First-principles data

1. rock-salt CdS (Fm-3m), +3% uniaxial strain along [001]: PET-OMAD-S (machine-learned potential) average volume per atom 20.0 A^3/atom; vs expt.: unstrained CdS (F-43m): volume 24.81 Å³/atom (diffraction)
2. chalcopyrite SnMgP2: r²SCAN average volume per atom 25.0 A^3/atom
3. GaNiRuZr (F-43m): HSE06 average volume per atom 14.7 A^3/atom
4. TiBaN2 (I-42d): SevenNet-0+D3(BJ) (machine-learned potential) average volume per atom 17.0 A^3/atom